{"compound": "GaB4P5", "space_group": "Cm", "system": "+1.2% biaxial strain in the (001) plane", "method": "GFN1-xTB (tight binding)", "calculated band-gap energy [eV]": 1.1}
{"compound": "GeMo2SnTe6", "space_group": "R3", "system": "-1.5% biaxial strain in the (0001) plane", "method": "PBE+D2", "net magnetic moment μ [Bohr magnetons per atom]": 0.4}
{"compound": "CuGaPCl", "space_group": "R3m", "system": "+4.5% uniaxial strain along [0001], other dimensions held", "method": "PBE", "remark": "without LO-TO splitting", "highest Γ-point phonon frequency [cm-1]": 375}
{"compound": "zinc-blende AlAs", "space_group": "F-43m", "system": "+1.5% uniaxial strain along [001]", "method": "PBE", "low-frequency dielectric constant": 12, "observed": "unstrained AlAs (zincblende, F-43m): static permittivity 10.1 (298 K)"}
{"compound": "ordered Ta0.5Nb0.5Ru3", "space_group": "P4/mmm", "system": "+1.5% uniaxial strain along [100], other dimensions held", "method": "SCAN", "density of states within about 0.2 eV of the Fermi energy [states/eV per atom]": 1.134}
{"compound": "aluminium sulphide", "space_group": "R-3c", "system": "+3% biaxial strain in the (0001) plane", "method": "PET-MAD-S 1.6 (machine-learned potential)", "cell volume per atom [Å3/atom]": 18}
{"compound": "ScVSi2", "space_group": "Pmc21", "system": "+3% uniaxial strain along [001]", "method": "PBEsol", "cell volume per atom [Å3/atom]": 15}
{"compound": "alpha-Hg", "space_group": "R-3m", "method": "HSEsol", "calculated band-gap energy [eV]": 0.0, "observed": "band gap 0 eV (solid, a metal, no gap)"}
{"compound": "Mn2SbO5", "space_group": "P-1", "method": "PBE+U", "cell volume per atom [Å3/atom]": 13}
{"compound": "In2AlSb3", "space_group": "I-4m2", "method": "PBE", "bulk modulus [GPa]": 39}
{"compound": "AlB2-type yttrium diboride", "system": "-2% biaxial strain in the (0001) plane", "method": "PBE", "cell volume per atom [Å3/atom]": 12, "observed": "unstrained YB2 (P6/mmm): volume 12.12 Å³/atom (diffraction)"}
{"compound": "TaNbP2", "space_group": "Pc", "method": "rSCAN", "calculated band-gap energy [eV]": 0.0}
{"compound": "ordered In0.5Ga0.5Sb", "space_group": "P3m1", "method": "PBE", "crystal density [g/cm³]": 5.343, "avg. NN distance r_NN [angstrom]": 2.745, "unit-cell parameter a [angstrom]": 4.532, "unit cell dimension c [angstrom]": 7.480, "average distance from the Sb site to its 4 nearest neighbors [angstrom]": 2.786}
{"compound": "ScZrCo4", "space_group": "F-43m", "method": "SevenNet-0 (machine-learned potential)", "frequency of the lowest Γ-point optical mode (negative values denote imaginary frequencies) [cm-1]": 105.0}
{"compound": "GeSi2N4", "space_group": "Pm", "system": "-0.8% biaxial strain in the (100) plane", "method": "PBE", "strain energy per atom [meV per atom]": 2.099, "avg. in-plane stress (+ = tension) [GPa]": -3.279}
{"compound": "ordered Ta0.5Nb0.5C", "space_group": "P-6", "method": "PET-MAD-S 1.6 (machine-learned potential)", "bulk modulus [GPa]": 261}